MgCu2-type ZrZn$_{2}$, at 7.5 GPa by GGA-PBEsol => length of lattice vector a 7.150 Å, mass density 8.067 g cm⁻³, average nearest-neighbor distance 2.673 Å, minimum first-shell distance around Zr 2.964 Å, longest Zr–neighbour distance in the first coordination sphere 3.096 Å, ΔV/V -5.499 % [expt.: ZrZn2 (MgCu2 type (C15), Fd-3m) at ambient pressure: a = 7.394 Å; ZrZn2 (cubic, Fd-3m) at ambient pressure: density 7.16 g/cm³]
Ga6P2As3Sb (Cm) by r²SCAN => length of lattice vector a 14.89 Å, b-axis lattice constant 3.998 Å, lattice parameter c 9.566 Å, mass density 5.014 g cm⁻³, average nearest-neighbor distance 2.419 Å, interaxial angle β in the conventional cell 105.9 °
thorium antimonide (Th$_{5}$Sb$_{3}$) (P6$_{3}$/mcm, No. 193), at 8 GPa by r²SCAN => length of lattice vector a 9.148 Å, lattice parameter c 6.241 Å, mass density 11.20 g cm⁻³, average nearest-neighbor distance 3.120 Å, minimum first-shell distance around Th 3.120 Å, longest Th–neighbour distance in the first coordination sphere 3.357 Å
LuSbAs (C2, No. 5), +1.5% uniaxial strain along [010] by GGA-PBEsol => length of lattice vector a 5.748 Å, b-axis lattice constant 5.721 Å, lattice parameter c 16.89 Å, mass density 8.889 g cm⁻³, average nearest-neighbor distance 2.820 Å, minimum first-shell distance around As 2.663 Å
InBiGaAlSb4 (C2) by r²SCAN => length of lattice vector a 9.077 Å, b-axis lattice constant 13.26 Å, lattice parameter c 6.420 Å, mass density 5.513 g cm⁻³, average nearest-neighbor distance 2.757 Å
NbAsP (Cm, No. 8) by GGA-PBEsol => length of lattice vector a 9.099 Å, b-axis lattice constant 3.307 Å, lattice parameter c 13.39 Å, mass density 6.605 g cm⁻³, average nearest-neighbor distance 2.513 Å, interaxial angle β in the conventional cell 97.03 °
iron cobalt nickel boride (Fe$_{2}$CoNiB$_{4}$) (Pm, No. 6), -1.5% biaxial strain in the (100) plane by GGA-PBEsol => length of lattice vector a 3.994 Å, b-axis lattice constant 2.941 Å, lattice parameter c 5.129 Å, mass density 7.514 g cm⁻³, average nearest-neighbor distance 1.939 Å, minimum first-shell distance around Co 2.063 Å
Hf$_{2}$S$_{3}$O (P2$_{1}$, No. 4), -1.6% biaxial strain in the (100) plane by GGA-PBE => length of lattice vector a 5.949 Å, b-axis lattice constant 5.887 Å, lattice parameter c 6.495 Å, mass density 6.882 g cm⁻³, average nearest-neighbor distance 2.293 Å, minimum first-shell distance around O 2.099 Å
calcium barium zirconium oxide (CaBaZr$_{2}$O$_{6}$) (P4/mmm, No. 123) by GGA-PBE => length of lattice vector a 4.187 Å, lattice parameter c 8.370 Å, mass density 5.159 g cm⁻³, average nearest-neighbor distance 2.250 Å, shortest distance between zirconium and a neighbouring atom 2.044 Å
hafnium titanium silicide (HfTi$_{3}$Si$_{4}$) (Pmmm, No. 47) by LDA => length of lattice vector a 3.631 Å, b-axis lattice constant 4.234 Å, lattice parameter c 7.567 Å, mass density 6.200 g cm⁻³, average nearest-neighbor distance 2.603 Å
ZrNbCN (P4/mmm, No. 123), -1% uniaxial strain along [001] by GGA-PBEsol => length of lattice vector a 3.209 Å, lattice parameter c 4.432 Å, mass density 7.644 g cm⁻³, average nearest-neighbor distance 2.216 Å, minimum first-shell distance around Nb 2.216 Å, longest Nb–neighbour distance in the first coordination sphere 2.269 Å
Sr2NiP2O8 (C2/m) by PBE+U => length of lattice vector a 11.66 Å, b-axis lattice constant 5.171 Å, lattice parameter c 6.644 Å, interaxial angle β in the conventional cell 106.4 °
GeSb$_{2}$S$_{4}$ (R3m, No. 160), +1.5% uniaxial strain along [11-20] by rev-vdW-DF2 => length of lattice vector a 3.865 Å, lattice parameter c 37.50 Å, mass density 4.520 g cm⁻³, average nearest-neighbor distance 2.654 Å, minimum first-shell distance around S 2.514 Å, longest S–neighbour distance in the first coordination sphere 2.922 Å
NiSbSe$_{4}$ (P2/m, No. 10) by GGA-PBEsol => length of lattice vector a 5.134 Å, b-axis lattice constant 3.725 Å, lattice parameter c 6.514 Å, mass density 6.619 g cm⁻³, average nearest-neighbor distance 2.490 Å, interaxial angle β in the conventional cell 91.48 °
Pr-Fe-In compound PrFe$_{3}$In$_{2}$ (P6/mmm, No. 191) by GGA-PBE => length of lattice vector a 9.377 Å, lattice parameter c 4.449 Å
Sb$_{2}$Se$_{2}$Te, two-dimensional crystal by GGA-PBE => length of lattice vector a 4.140 Å, average nearest-neighbor distance 2.926 Å, out-of-plane distance between the outermost atoms 6.994 Å, minimum first-shell distance around Te 2.983 Å, longest Te–neighbour distance in the first coordination sphere 2.983 Å
Nb$_{2}$CN (R$\bar{3}$m, No. 166), -1.5% biaxial strain in the (10-10) plane by GGA-PBEsol => length of lattice vector a 3.142 Å, lattice parameter c 15.10 Å, mass density 8.281 g cm⁻³, average nearest-neighbor distance 2.170 Å, minimum first-shell distance around N 2.239 Å, longest N–neighbour distance in the first coordination sphere 2.260 Å
tungsten molybdenum nitride (WMoN$_{2}$) (P$\bar{3}$m1, No. 164), +0.8% biaxial strain in the (0001) plane by GGA-PBE => length of lattice vector a 2.882 Å, lattice parameter c 5.716 Å, mass density 12.43 g cm⁻³, average nearest-neighbor distance 2.190 Å, minimum first-shell distance around Mo 2.200 Å, longest Mo–neighbour distance in the first coordination sphere 2.200 Å
SnSb$_{2}$O$_{6}$ (R3, No. 146) by PBE+D3(BJ) => length of lattice vector a 5.635 Å, lattice parameter c 14.74 Å, mass density 5.633 g cm⁻³, average nearest-neighbor distance 2.047 Å, minimum first-shell distance around Sn 2.058 Å, longest Sn–neighbour distance in the first coordination sphere 2.200 Å
Gd-Pt-Ga compound GdPtGa (Pnma, No. 62) by PBE+U => length of lattice vector a 7.024 Å, b-axis lattice constant 4.461 Å, lattice parameter c 7.767 Å
lanthanum yttrium oxide (P3m1, No. 156), -2% uniaxial strain along [0001] by GGA-PBEsol => length of lattice vector a 3.801 Å, lattice parameter c 17.34 Å, mass density 6.333 g cm⁻³, average nearest-neighbor distance 2.326 Å, minimum first-shell distance around Y 2.197 Å, longest Y–neighbour distance in the first coordination sphere 2.541 Å
Ir-Pt-Cu-Al compound Ir$_{2}$PtCuAl$_{4}$ (Pm, No. 6) by GGA-PBE => length of lattice vector a 5.379 Å, b-axis lattice constant 2.897 Å, lattice parameter c 7.740 Å, mass density 10.83 g cm⁻³, average nearest-neighbor distance 2.585 Å, interaxial angle β in the conventional cell 107.4 °
Ga$_{2}$CS (P3m1, No. 156), +3% biaxial strain in the (0001) plane by GGA-PBE (remark: doubtful) => length of lattice vector a 3.642 Å, average nearest-neighbor distance 2.131 Å, minimum first-shell distance around S 2.406 Å, longest S–neighbour distance in the first coordination sphere 2.406 Å
cubic strontium hafnate, at 9 GPa by GGA-PBE => length of lattice vector a 4.071 Å, mass density 7.732 g cm⁻³, average nearest-neighbor distance 2.204 Å, minimum first-shell distance around Hf 2.035 Å, longest Hf–neighbour distance in the first coordination sphere 2.035 Å, ΔV/V -4.831 % [expt.: SrHfO3 (E2_1 (perovskite type), Pm-3m) at ambient pressure: a = 4.08 Å; SrHfO3 (perovskite) at ambient pressure: density 7.74 g/cm³ (from unit-cell volume)]
GeSiO4 (C2), +2.4% biaxial strain in the (001) plane by GGA-PBEsol => length of lattice vector a 5.105 Å, b-axis lattice constant 9.127 Å, lattice parameter c 8.408 Å, mass density 2.793 g cm⁻³, average nearest-neighbor distance 1.650 Å, minimum first-shell distance around Ge 1.726 Å
Ga$_{4}$P$_{2}$AsSb (Amm2, No. 38), +1.5% uniaxial strain along [100] by r²SCAN => length of lattice vector a 4.072 Å, b-axis lattice constant 8.025 Å, lattice parameter c 11.30 Å, mass density 4.835 g cm⁻³, average nearest-neighbor distance 2.426 Å, minimum first-shell distance around Sb 2.564 Å
strontium peroxide (I4/mmm, No. 139) by GGA-PBEsol => length of lattice vector a 3.523 Å, lattice parameter c 6.633 Å, mass density 4.825 g cm⁻³, average nearest-neighbor distance 1.850 Å, shortest distance between strontium and a neighbouring atom 2.573 Å [expt.: a = 3.57, c = 6.63 Å (tetragonal, X-ray diffraction), density 4.78 g/cm³ (tetragonal, 298 K)]
magnesium zinc oxide (MgZnO$_{2}$) (Cm, No. 8) by r²SCAN => length of lattice vector a 11.71 Å, b-axis lattice constant 3.264 Å, lattice parameter c 5.616 Å, mass density 4.275 g cm⁻³, average nearest-neighbor distance 1.965 Å, interaxial angle β in the conventional cell 118.3 °
potassium cadmium phosphide (K$_{4}$CdP$_{2}$) (R$\bar{3}$m, No. 166), -0.8% uniaxial strain along [11-20] by r²SCAN => length of lattice vector a 5.683 Å, lattice parameter c 27.12 Å, mass density 2.183 g cm⁻³, average nearest-neighbor distance 2.911 Å, minimum first-shell distance around K 3.237 Å, longest K–neighbour distance in the first coordination sphere 3.963 Å [expt.: unstrained K4CdP2 (R-3m): a = 5.681 Å (single crystal, single-crystal X-ray diffraction)]
B$_{4}$As$_{3}$Sb (Cm, No. 8), -2% biaxial strain in the (001) plane by GGA-PBEsol => length of lattice vector a 11.24 Å, b-axis lattice constant 3.390 Å, lattice parameter c 6.044 Å, mass density 5.695 g cm⁻³, average nearest-neighbor distance 2.060 Å, minimum first-shell distance around B 2.026 Å
indium gallium antimonide (InGa$_{3}$Sb$_{4}$) (Pm, No. 6), -4.5% uniaxial strain along [001] by GGA-PBE => length of lattice vector a 7.380 Å, b-axis lattice constant 4.533 Å, lattice parameter c 7.380 Å, mass density 5.456 g cm⁻³, average nearest-neighbor distance 2.676 Å, minimum first-shell distance around Sb 2.628 Å
zirconium molybdenum nitride (Zr$_{3}$MoN$_{4}$) (Cmmm, No. 65), at 12 GPa by GGA-PBEsol => length of lattice vector a 6.215 Å, b-axis lattice constant 8.858 Å, lattice parameter c 3.152 Å, mass density 8.146 g cm⁻³, average nearest-neighbor distance 2.208 Å, minimum first-shell distance around Zr 2.202 Å